First-principles data

Within SevenNet-0+D3(BJ) (machine-learned potential), Cd4S2SeTe in P3m1, trigonal is found to have a volume of 28.3 Å^3/atom.

magnesium tin arsenide (MgSnAs2) in R3m, rhombohedral (ε_[0001] = +3%, uniaxial) was studied in DFT (PBEsol), where its volume equals 28.7 Å^3/atom.

Within DFT (PBEsol), Ga3PAs2 in Cc, monoclinic is found to have a volume of 21.8 Å^3/atom.

Ca2TiSiO6 in P4/mmm, tetragonal (ε_[110] = -0.5%, uniaxial) was studied in LAK, where its volume equals 10.5 Å^3/atom. In the lab, unstrained Ca2TiSiO6 (Fm-3m) shows a volume of 10.17 Å³/atom (diffraction).